Simulation summary

| compound | space group | system | method | remark | electron affinity (EA) [eV] | expt. |
|---|---|---|---|---|---|---|
| Nb2BaO6(110) slab | No. 12 | 10.8 Å film | HISS | - | 2.11 | - |
| PbK2SeTe(010) slab | No. 11 | 6.8 Å film | r²SCAN | - | 1.85 | - |
| AgBS2 | C2/c | (001) surface, 6.9 Å film | PBEsol | - | 4.05 | - |
| Bi3NaO4Br2(110) slab | No. 38 | 3.9 Å film | HSE06 | - | 2.69 | - |
| Mn2SrF6(010) slab | No. 12 | 6.1 Å film | r²SCAN | not the ground state | 1.75 | - |
| Sc3Ga2N5 | Immm | (010) surface, 4.4 Å film | r²SCAN | - | 2.56 | - |
| VMgO3(010) slab | No. 63 | 5.1 Å film | r²SCAN+rVV10 | - | 3.33 | - |
| ZnSe(110) slab | No. 136 | 12.1 Å film | HSE06 | doubtful: the cell's symmetry or starting geometry may have kept it from a lower structure | 4.66 | ZnSe (F-43m): electron affinity 4.12 eV ((110) face, photoemission ionisation energy minus band gap) |